First-principles data

- defect chalcopyrite ZnIn2Se4, under -1% of biaxial strain in the (001) plane: DFT-PBE calculated widest DOS gap near the Fermi level E_F 0.995 eV, calculated ε(lowest unoccupied) − ε(highest occupied) 0.995 eV; vs measured: unstrained ZnIn2Se4 (defect chalcopyrite, I-4): band gap 1.82 eV (photoelectric)
- Al1 Ga1 In2 O6 (Cm), neutral oxygen vacancy (V_{O}) (site 1 of 6), 30-atom cell: HSE06@PBE calculated widest DOS gap near the Fermi level E_F 2.420 eV, calculated ε(lowest unoccupied) − ε(highest occupied) 2.420 eV
- Ga2 S1 Se1 (P3m1), neutral selenium vacancy (V_{Se}) (site 1 of 2), 32-atom cell: HSE06@PBE calculated widest DOS gap near the Fermi level E_F 0.868 eV, calculated ε(lowest unoccupied) − ε(highest occupied) 0.868 eV
- Al4 As5 Ga2 P1 (Cm), antimony on the arsenic site (Sb_{As}) (site 1 of 5), 1 in 15: HSE06@PBE calculated widest DOS gap near the Fermi level E_F 1.734 eV, calculated ε(lowest unoccupied) − ε(highest occupied) 1.734 eV
- Al3 B2 Ga1 N6 (Cm): HSE06@PBE calculated widest DOS gap near the Fermi level E_F 4.405 eV, calculated ε(lowest unoccupied) − ε(highest occupied) 4.405 eV
- Mo3 S8 W1 (Pmm2), neutral sulfur vacancy (V_{S}) (site 1 of 4), 24-atom cell: r2SCANh calculated widest DOS gap near the Fermi level E_F 0.789 eV, calculated ε(lowest unoccupied) − ε(highest occupied) 0.789 eV
- HfZr2TiO8 (I-4): DFT-HSE06 calculated widest DOS gap near the Fermi level E_F 5.079 eV, calculated ε(lowest unoccupied) − ε(highest occupied) 5.079 eV
- Ge1 Si13 (P1), boron on the silicon site (B_{Si}) (site 2 of 13), 1 in 26: GFN1-xTB (tight binding) calculated widest DOS gap near the Fermi level E_F 0.477 eV, calculated ε(lowest unoccupied) − ε(highest occupied) 0.000 eV
- ZrO2 (P42/nmc), Hf substituting for Zr, 1 in 8: DFT-r2SCAN calculated widest DOS gap near the Fermi level E_F 4.620 eV, calculated ε(lowest unoccupied) − ε(highest occupied) 4.620 eV; vs measured: undoped ZrO2 (tetragonal, P42/nmc): band gap 5.8 eV
- Mo1 S2 Se2 W1 (P3m1), tellurium on the selenium site (Te_{Se}) (site 1 of 4), 1 in 16: HSE06@PBE calculated widest DOS gap near the Fermi level E_F 1.146 eV, calculated ε(lowest unoccupied) − ε(highest occupied) 1.146 eV; vs measured: Mo1 S2 Se2 W1 (alloy, P63/mmc): optical gap 1.74 eV (nanostructure, UV-Vis absorbance)
- Si3 Sn1 (P3m1), antimony on the tin site (Sb_{Sn}), 1 in 9: DFT-r2SCAN calculated widest DOS gap near the Fermi level E_F 0.266 eV, calculated ε(lowest unoccupied) − ε(highest occupied) 0.000 eV
- Al1 In1 N2 (P3m1): PBE0@PBE calculated widest DOS gap near the Fermi level E_F 2.702 eV, calculated ε(lowest unoccupied) − ε(highest occupied) 2.702 eV; vs measured: Al0.5In0.5N (alloy, wurtzite, P63mc): optical gap 2.56 eV (film, sputtered on sapphire, degenerate n-type 10^20-10^21 cm-3, Burstein-Moss shifted)
- K2 Mo1 O4 (Fd-3m), neutral molybdenum vacancy (V_{Mo}), 28-atom cell: DFT-PBEsol calculated widest DOS gap near the Fermi level E_F 2.191 eV, calculated ε(lowest unoccupied) − ε(highest occupied) 2.191 eV
- Cs2ReCl6 (Fm-3m), Se substituting for Cl, 1 in 24: rSCAN (remark: doubtful) calculated widest DOS gap near the Fermi level E_F 0.818 eV
- MgInAlO4 (R3m), Zn substituting for Mg, 1 in 4: HSE06@PBE calculated widest DOS gap near the Fermi level E_F 3.890 eV, calculated ε(lowest unoccupied) − ε(highest occupied) 3.890 eV
- chalcopyrite InGaP2 (I-42d), Sn substituting for Ga, 1 in 8: DFT-PBEsol calculated widest DOS gap near the Fermi level E_F 0.873 eV, calculated ε(lowest unoccupied) − ε(highest occupied) 0.000 eV; vs measured: InGaP2 (phase not stated): band gap 1.83 eV (p-type)